DFT results

Calculations on InLu3N4 in C2/m (C2/m configuration, 42% heteroatomic pairs) with PET-MAD-S 1.6 (machine-learned potential) yield an average volume per atom of 13.0 Å³/atom.
With GGA-PBE, we obtain for NbO10TaV2 in Pm an average volume per atom of 13.4 Å³/atom.
Calculations on Cu2KSe4V in Ama2 with MACE-MPA-0 (machine-learned potential) yield an average volume per atom of 26.0 Å³/atom. Experimentally, it has a volume of 24.37 Å³/atom (293 K, diffraction).
Calculations on In2Si2O7 (indium disilicate) in C2/m ((001) in-plane biaxial strain of -1%) with PET-MAD-S 1.6 (machine-learned potential) yield an average volume per atom of 11.9 Å³/atom. Measurements on unstrained In2Si2O7 (C2/m) find a volume of 11.89 Å³/atom (300 K, diffraction).
Calculations on InGaN2 in P3m1 with MACE-MPA-0 (machine-learned potential) yield an average volume per atom of 13.8 Å³/atom.
Calculations on AlAsIn2P2 in P3m1 (under an applied pressure of 2 GPa) with GGA-PBE yield an average volume per atom of 24.7 Å³/atom.
With PBE+D3(BJ), we obtain for GaNbS4 in P2/m (-0.5% biaxial strain in the (100) plane) an average volume per atom of 19.3 Å³/atom.
Calculations on Na2Si2O5 (sodium disilicate) in Ccc2 ((001) in-plane biaxial strain of -0.5%) with GGA-PBE yield an average volume per atom of 14.1 Å³/atom. In experiments on unstrained Na2Si2O5 (P21/c), the volume is 13.64 Å³/atom (diffraction).
Calculations on ZnSe (zinc selenide) in R3m ((0001) in-plane biaxial strain of +1%) with GGA-PBEsol yield an average volume per atom of 22.7 Å³/atom. When unstrained ZnSe (F-43m) is measured, the volume is 22.55 Å³/atom (diffraction).
Calculations on HfN6Zr5 in P-6m2 with PET-OMat-S (machine-learned potential) yield an average volume per atom of 12.1 Å³/atom.
Calculations on CRe2ScSi in Cmcm with PET-OMat-S (machine-learned potential) yield an average volume per atom of 15.1 Å³/atom.
With GGA-PBEsol, we obtain for ClMn2P in P3m1 (remark: not the ground state) an average volume per atom of 16.1 Å³/atom.
With GGA-PBE, we obtain for Rb3Cl2Br in P-3m1 an average volume per atom of 33.8 Å³/atom.
With SevenNet-l3i5+D3(BJ) (machine-learned potential), we obtain for Mg2SSe in P3m1 an average volume per atom of 24.0 Å³/atom.
Calculations on HgSTeZn in R3m (+1% uniaxial deformation along [11-20]) with GGA-PBE yield an average volume per atom of 28.1 Å³/atom.
Calculations on MoN2Ta in P3m1 with GGA-PBEsol yield an average volume per atom of 10.2 Å³/atom.
With PET-OMat-S (machine-learned potential), we obtain for Li3SbTe4 in Amm2 an average volume per atom of 26.0 Å³/atom.
With GGA-PBEsol, we obtain for cubic LAO in Pm-3m (-3% uniaxial deformation along [111]) an average volume per atom of 10.6 Å³/atom. Experimentally, unstrained LaAlO3 (Pm-3m) has a volume of 11.11 Å³/atom (diffraction).
Calculations on AlAsClCu in R3m ((0001) in-plane biaxial strain of +2.4%) with vdW-DF-cx yield an average volume per atom of 22.7 Å³/atom.
With GGA-PBEsol, we obtain for HfN3W2 in P2/m (under an applied pressure of 2.5 GPa) an average volume per atom of 10.5 Å³/atom.
Calculations on KO6YZr2 in P4/mmm with MACE-MPA-0 (machine-learned potential) yield an average volume per atom of 14.2 Å³/atom.
With GFN1-xTB (tight binding), we obtain for wurtzite gallium nitride (under an applied pressure of 2.5 GPa) an average volume per atom of 12.6 Å³/atom. Measurements on GaN (P63mc) at ambient pressure find a volume of 11.52 Å³/atom (diffraction).
Calculations on AlS4ScZn in R3m (under an applied pressure of 4 GPa) with MACE-MPA-0+D3(BJ) (machine-learned potential) yield an average volume per atom of 19.1 Å³/atom.
With GGA-PBE, we obtain for GaInPSb in P3m1 an average volume per atom of 28.2 Å³/atom.
With CHGNet 0.3.0+D3(BJ) (machine-learned potential), we obtain for 1T-hafnium diselenide ((0001) in-plane biaxial strain of -1%) an average volume per atom of 23.6 Å³/atom.
With GFN1-xTB (tight binding), we obtain for Cu in Fm-3m (at 3 GPa) an average volume per atom of 13.5 Å³/atom. Experimentally, Cu (Fm-3m) at ambient pressure has a volume of 11.58 Å³/atom (diffraction).
Calculations on Al2PAs in R3m (at 2 GPa) with GFN1-xTB (tight binding) yield an average volume per atom of 20.9 Å³/atom.
Calculations on GeO4Si in I-4 ((110) in-plane biaxial strain of +1.2%) with rigid-ion Morse (force field) (remark: doubtful) yield an average volume per atom of 19.0 Å³/atom.
With MS2, we obtain for BaTiO3 in Amm2 an average volume per atom of 12.9 Å³/atom. Experimentally, BaTiO3 (Amm2) has a volume of 12.87 Å³/atom (diffraction).
Calculations on Hf2N5NbZr2 in Cm with PET-OMat-S (machine-learned potential) yield an average volume per atom of 11.7 Å³/atom.
With r²SCAN, we obtain for ilmenite-type magnesium metasilicate ((0001) in-plane biaxial strain of +1.5%) an average volume per atom of 8.9 Å³/atom. In the lab, unstrained MgSiO3 (R-3) shows a volume of 8.75 Å³/atom (diffraction).
With GGA-PBE, we obtain for Mg6S7Zn in R-3m an average volume per atom of 17.7 Å³/atom.